Simulation summary

Hg3MgS4 in Amm2; SOGGA11; speed of sound (shear waves, polycrystal) 1.841 km s⁻¹; θ_D from elastic constants 202.7 K
Mo2Hf2C3 in R3m; SG4; average DOS within approximately ±0.2 eV of the Fermi level 0.504 states/eV per atom
pyrochlore bismuth stannate, +2% biaxial strain parallel to (110); DFT (r2SCAN); CBM effective mass 0.40 mₑ
ZrSn₂S₄Se₂ in #12, -1.5% biaxial strain parallel to (001); HSE06+D3; V/N 23.9 Å^3/atom
Zr₃ZnP in #63; PET-MAD-S 1.6 (machine-learned potential) (remark: doubtful: it relaxed to a cell whose proportions differ from the given one's by over 8%); V/N 20.0 Å^3/atom
Al₃S₄ in #12; DFT (r2SCAN); average Al-site bond length (6 nearest neighbors) 2.463 Å
silicon (Si) in #139; PET-MAD-S 1.6 (machine-learned potential); B_0 111 GPa; vs measured: Si (diamond structure, Fd-3m): bulk modulus = 102 GPa (single crystal)
C₁₀H₂CuF₁₂O₄ in #2, pressurized to 1 GPa; r²SCAN+D3(BJ) (remark: doubtful: two programs disagree under rVV10); lattice parameter along the a axis 5.027 Å; length of lattice vector b 5.696 Å; cell parameter along the c axis 11.26 Å; relative volume change -7.300 %; vs measured: C10H2CuF12O4 (P-1): a = 5.428, b = 5.849 Å (100 K, crystal structure analysis, on the paper's own axes)
SnSb₂Te₄ in #166, uniaxial strain ∥ [1-100]: +0.75%; GW (G0W0@r²SCAN) (remark: doubtful); calculated min. direct gap 0.413 eV
ReO3-type uranium(VI) oxide; LAK (remark: doubtful: it includes the strain energy of another functional's geometry); energy relative to the P212121 phase -47.61 meV per atom
C₂₆H₈Cl₂F₁₄N₂O₄ in #2; GW (G0W0@PBEsol); calculated energy band gap 3.52 eV
TeAsI in #6, Pm atomic arrangement with 67% mixed pairs; rev-vdW-DF2; configurational energy (P21/m ordering taken as zero) 145.2 meV per atom
HfNi₂Si₂ in #139, uniaxial strain ∥ [100]: +1.5%; vdW-DF2; average DOS within approximately ±0.2 eV of the Fermi level 0.523 states/eV per atom; strain energy 1.347 meV per atom; uniaxial stress (+ tensile, − compressive) 2.124 GPa
K2NiF4-type dicalcium silicate, pressurized to 4 GPa; DFT-PBEsol; CBM effective mass 0.60 mₑ
Sn₄Se₃Te, 2D sheet; hybrid DFT (HSE06); calculated min. direct gap 1.464 eV; m_h* (harmonic average over directions) 0.178 mₑ
TaTcIrAl in P-43m; optB88-vdW (remark: doubtful: it includes the strain energy of another functional's geometry); configurational energy (F-43m ordering taken as zero) 25.67 meV per atom
Cs3RbRhO4 in Cm; DFT (LDA); calculated energy band gap 0.28 eV
SnMo₂S₂Se₄ in #156; r²SCAN+rVV10; V/N 21.4 Å^3/atom
C₂₄H₅₆BiI₉N₄ in #2, uniaxial strain ∥ [010]: +1.5%; HLE16; m_h* (harmonic average over directions) 4.452 mₑ
Al₃BNP₃ in #8, +2% biaxial strain in (010), no Poisson relaxation; DFT (r2SCAN); nearest-neighbor distance averaged over all atoms 2.010 Å; smallest first-neighbour distance of boron 1.637 Å; longest B–X distance (X = first-shell neighbor) 1.637 Å
C₂N₂Se₃ in #62; SevenNet-l3i5+D3(BJ) (machine-learned potential); enthalpy of formation 0.44 eV atom⁻¹
GaNbF₈ in #38, with the lattice vectors of InNbF₈; TASK; R at 589 nm 4.336 %; refractive index n (λ = 589 nm) 1.526; extinction coefficient at 589 nm 0.000; refractive index n (λ = 193 nm) 1.762; extinction coefficient at 193 nm 0.132
Sc₄AsO₄ in #87; DFT (r2SCAN); V/N 13.6 Å^3/atom
Pd3Pb4 in R-3m, on the lattice of Pd3Sn4; DFT-PBEsol; average DOS within approximately ±0.2 eV of the Fermi level 0.376 states/eV per atom